- C4H14Li2O12P4 [C2/c]: r2SCAN+SOC r2SCAN gap with the coupling 6.38 eV
- C24H40FeN2O4 [P-1]: r2SCAN+SOC r2SCAN gap with the coupling 2.98 eV
- Al2SnO5 [Cmcm]: r2SCAN+SOC r2SCAN gap with the coupling 4.06 eV
- Mg2GaVN4 [Pmn21]: r2SCAN+SOC r2SCAN gap with the coupling 2.69 eV
- SrCu2GeS4 [Pmn21]: r2SCAN+SOC r2SCAN gap with the coupling 1.50 eV; vs experiment: SrCu2GeS4 (trigonal): band gap 2.8 eV
- C13H16O4S [P21]: r2SCAN+SOC r2SCAN gap with the coupling 3.90 eV
- C12H12CdI2N6 [P-1]: r2SCAN+SOC r2SCAN gap with the coupling 1.54 eV
- KGa3Cl8 [C2/m]: r2SCAN+SOC r2SCAN gap with the coupling 4.35 eV
- Cs2TiSe3 [Cmcm]: r2SCAN+SOC r2SCAN gap with the coupling 1.16 eV
- BaTiS4 [C2/c]: r2SCAN+SOC r2SCAN gap with the coupling 1.58 eV
- Cs2Cu2TiSe4 [P42/mcm]: r2SCAN+SOC r2SCAN gap with the coupling 1.57 eV
- NbAsO4 [Pnna]: r2SCAN+SOC r2SCAN gap with the coupling 2.83 eV
- Cs2NaAlSb2 [Ibam]: r2SCAN+SOC r2SCAN gap with the coupling 1.40 eV
- Rb2PoCl6 [Fm-3m]: r2SCAN+SOC r2SCAN gap with the coupling 2.43 eV
- Hg2GeF8 [C2/m]: r2SCAN+SOC r2SCAN gap with the coupling 2.05 eV
- potassium vanadium trioxide (KVO3) [Pbcm]: r2SCAN+SOC r2SCAN gap with the coupling 3.42 eV; vs experiment: band gap 3.1 eV (powder, 295 K, diffuse reflectance)